1. cubic Ti$_{2}$LaCaO$_{6}$ (Fm$\bar{3}$m): BLYP (remark: doubtful: it includes the strain energy of another functional's geometry) E$_{form}$ -3.5 eV/atom
2. cubic ordered NiGa$_{0.5}$Al$_{0.5}$ (Fm$\bar{3}$m): LDA (remark: without LO-TO splitting) maximum zone-center phonon frequency (no LO-TO splitting) 318 cm^-1
3. MgZn2S3 (Cm), Cm order: LDA E$_{form}$ -1.1 eV/atom
4. rhombohedral Sn$_{2}$ZnMgO$_{6}$ (R3): PBE E$_{form}$ -1.8 eV/atom
5. gallium mononitride, ε = +2.4% along [1$\bar{1}$00], all other strain components zero: optB88-vdW (remark: without LO-TO splitting) maximum zone-center phonon frequency (no LO-TO splitting) 642 cm^-1; vs lab value: unstrained GaN (P63mc): highest zone-centre phonon 692 cm⁻¹ (300 K, inelastic x-ray scattering)
6. tetragonal BST 50/50 (P4mm), +1.5% isotropic strain within the (001) plane: optB88-vdW (remark: doubtful: the cell isn't fully relaxed) average volume per atom 13 Å³ per atom
7. trigonal ordered HgSe$_{0.75}$Te$_{0.25}$ (P3m1): SevenNet-0 (machine-learned potential) bulk modulus B 39 GPa
8. orthorhombic In$_{3}$AsSb$_{2}$ (Imm2): PBE lowest zone-center optical phonon frequency (negative if imaginary) 40.04 cm^-1